Simulation summary

With AM05, we obtain for Eu1 Ge1 K1 S4 (P2₁) a computed band gap of 0.00 eV. Experimentally, Eu1 Ge1 K1 S4 (P21) has a band gap of 1.71 eV.

With LAK, we obtain for strontium hexaferrite (SrFe₁₂O₁₉) a computed band gap of 1.31 eV. Measurements on it find a smallest direct gap of 1.7 eV.

With HSE, we obtain for B1 PbSe a computed band gap of 0.79 eV. In experiments on it, the band gap is 0.26 eV (NaCl type, at L).

With G0W0 from PBE, we obtain for tetragonal SrWO₄ (at the r²SCAN equilibrium geometry) a computed band gap of 6.84 eV.

With PBE0, we obtain for corundum-type Cr₂O₃ (r2SCAN+U relaxed structure) a computed band gap of 5.32 eV. Measurements on it find a band gap of 3.4 eV.

With PBE0, we obtain for C4 K2 N4 Zn1 (Fd3̄m) a computed band gap of 8.64 eV.

With r2SCANh, we obtain for orthorhombic CaCl₂ (Pnnm) a computed band gap of 6.87 eV. In experiments on CaCl2 (Pnnm), the band gap is 10.5 eV (single crystal, XPS and quantum yield).

Calculations on Cr2 O8 Sr3 (R3̄m) with PBE0 yield a computed band gap of 3.10 eV.

With BEEF-vdW, we obtain for Ge1 Ru2 Ti1 (Fm3̄m) a computed band gap of 0.00 eV.

With HSE06, corrected for spin-orbit coupling, we obtain for La2 O2 Te1 (I4/mmm) a computed band gap of 2.58 eV.

With G0W0 from r2SCAN, plus r2SCAN's shift by spin-orbit coupling, we obtain for Li2Mo2O5(SeO3)2 (Pmn21) (on the r2SCAN structure) a computed band gap of 4.67 eV.

With BEEF-vdW, we obtain for Li2In2SiSe6 (Cc) a computed band gap of 1.48 eV. When it is measured, the band gap is 2.54 eV (powder).

Calculations on As1 In1 (r2SCAN+rVV10 optimized structure) with LC-ωPBE yield a computed band gap of 4.49 eV. Experiment gives it a band gap of 0.36 eV (cubic, 300 K).

With r²SCAN, we obtain for rock salt CsH (Fm3̄m) a computed band gap of 2.68 eV. Measurements on it find a band gap of 4.4 eV (at zero pressure).

With MS2, we obtain for K2SO4 (Pnma) a computed band gap of 6.00 eV.

With G0W0 from r2SCAN, plus r2SCAN's shift by spin-orbit coupling, we obtain for antifluorite Na₂Se (r2SCAN+rVV10 optimized structure) a computed band gap of 4.11 eV.

With r2SCANh, we obtain for zinc blende CuCl (F4̄3m) (at the r²SCAN equilibrium geometry) a computed band gap of 1.92 eV. When it is measured, the band gap is 3.4 eV (4 K).

With G0W0 from r2SCAN, we obtain for Ba2 In2 Se5 (Pbca) (r2SCAN+rVV10 optimized structure) a computed band gap of 2.83 eV.

With HSE, we obtain for BaTe4O9 (C2/c) a computed band gap of 4.39 eV.

With G0W0 from r2SCAN, plus r2SCAN's shift by spin-orbit coupling, we obtain for CsB3O5 (P212121) (on the r2SCAN structure) a computed band gap of 8.85 eV. Measurements on it find an optical gap of 7.42 eV (absorption edge).

Calculations on α-GeSe (Pnma) with revTPSS yield a computed band gap of 0.64 eV. Measurements on GeSe (Pnma) find a band gap of 1.1 eV (orthorhombic distorted rocksalt).

With DD-RSH-CAM with spin-orbit coupling, we obtain for tetragonal BiOCl (P4/nmm) (r2SCAN+rVV10 optimized structure) a computed band gap of 3.75 eV. Experimentally, it has a band gap of 3.4 eV (optical gap).

Calculations on rock salt LaP (Fm3̄m) with LDA yield a computed band gap of 0.00 eV.

With rVV10, we obtain for Heusler Ru2TiSn (Fm-3m) a computed band gap of 0.00 eV.